First-principles data

HSE gives AgSiP [R3m] a calculated direct gap E_g^dir of 1.73 eV, a ρ of 4.43 g/cm^3 and a formation energy ΔE_cp relative to the most competing phases of 40 meV atom⁻¹.
HSE predicts that BiMgK [P4/nmm] has a calculated direct gap E_g^dir of 1.00 eV. As measured, BiMgK (P4/nmm) has a band gap of 0.02 eV (single crystal, 5.2 K, scanning tunnelling spectroscopy).
HSE gives CuHoS2 [Pnma] (remark: 4f levels left out) a calculated direct gap E_g^dir of 2.70 eV.
HSE predicts that RbClF4 [I4/mcm] has a calculated direct gap E_g^dir of 5.63 eV.